Computed values

[PBEsol] 4H-CGe, P63mc (form 2) before relaxation: bulk modulus B = 186 GPa
[r²SCAN] Sb₂Se₂Te, 2D sheet, in-plane ε_xx = ε_yy = +3%: computed energy band gap = 0.8 eV
[PET-OMat-S+D3(BJ) (machine-learned potential)] tetragonal ClOY, +3% biaxial strain parallel to (110): average volume per atom = 17 Å3/atom; vs measured: unstrained ClOY (P4/nmm): volume = 16.75 Å³/atom (diffraction)
[LDA] shandite (Ni₃Pb₂S₂), -1.5% biaxial strain parallel to (0001): average volume per atom = 16 Å3/atom; vs measured: unstrained Ni3Pb2S2 (R-3m): volume = 17.51 Å³/atom (diffraction)